DFT results

| Compound | Symmetry | Case | Functional | Result | experiment |
|---|---|---|---|---|---|
| CClN | #107 | at p = 1.5 GPa | RS-DDH | computed E_gap 8.78 eV | - |
| tetragonal yttrium niobate | #88 | - | B3PW91 | computed E_gap 5.73 eV | YNbO4 (monoclinic fergusonite, C2/c): band gap 4.55 eV (powder, UV-vis diffuse reflectance) |
| Li2SOH2 | #31 | - | hybrid DFT (HSE06) | volume 11.1 Å³/atom | - |
| LiRuS3 | #148 | - | rMGGAC | reflectivity at 589 nm 39.73 %; refractive index at 589 nm 1.466; extinction coefficient at 589 nm 1.910; refractive index at 193 nm 1.339; extinction coefficient at 193 nm 1.010 | - |
| NbPtS2Te2 | #10 | - | rev-vdW-DF2 | unit-cell edge length a 5.832 Å; b 3.431 Å; lattice constant c 6.885 Å; density 7.590 g/cm³; mean NN distance 2.561 Å; interaxial angle β in the conventional cell 105.3 ° | - |
| Zr2Au4Cd3 | #164 | - | HSEsol | computed E_gap 0.00 eV | - |
| osmium trioxide | #191 | - | DFT (PBEsol) | volume 10.3 Å³/atom | - |
| CoPt2Cu3 | #47 | - | DFT (LDA) | heat of formation -0.06 eV atom⁻¹ | - |